BrCl2HK4 [P2/m]
functional: HSE06
calculated smallest direct gap: 5.039 eV

F6MoNaTl2 [Fm-3m], under biaxial strain of -1% in the (111) plane
functional: r2SCAN+rVV10
volume: 15.4 Å³/atom
lab value: unstrained F6MoNaTl2 (Fm-3m): volume 16.17 Å³/atom (diffraction)

WNi2 [Cmcm]
functional: HSE06
formation energy: 0.05 eV/atom

AtH2Na3 [I4/mmm], under biaxial strain of +1% in the (001) plane
functional: PET-MAD-S 1.6+D3(BJ) (machine-learned potential)
volume: 20.7 Å³/atom

BaAlIn3 [I4mm], on the lattice of BaMgIn3
functional: PBEsol
phonon-limited resistivity at 300 K: 23.8 μΩ cm

Ru3Zn [P4/mmm], on the lattice of Co3Zn
functional: SCAN
density of states within about 0.2 eV of the Fermi level: 0.798 states/eV per atom
mean Fermi velocity: 5.108 10⁵ m/s

InMgScSi [Pmmm]
functional: PET-OMat-S (machine-learned potential)
shear modulus (Hill average): 32.54 GPa
Young's modulus (Hill average): 83.71 GPa
Poisson's ratio (Hill average): 0.286
longitudinal speed of sound in a polycrystal: 4.931 km/s
transverse speed of sound in a polycrystal: 2.699 km/s
elastic Debye temperature: 331.7 K

Cu2In [Fd-3m]
functional: WC
density of states within about 0.2 eV of the Fermi level: 0.233 states/eV per atom

HgO [P3221]
functional: PET-OMat-S+D3(BJ) (machine-learned potential)
volume: 16.8 Å³/atom
lab value: HgO (Imm2): volume 16.13 Å³/atom (diffraction)

Se2TaTe2W [P3m1]
functional: PBEsol+SOC
calculated band gap: 0.00 eV

Li2BaTiO4 [I-42m], +0.75% uniaxial strain along [001]
functional: r2SCAN
energy relative to the unstrained cell: 0.221 meV/atom
uniaxial stress, positive in tension: 0.700 GPa

Br4Rb2Se [I4/mmm], under biaxial strain of +2% in the (110) plane
functional: SG4
energy relative to the unstrained cell: 1.302 meV/atom
mean in-plane stress, positive in tension: 0.290 GPa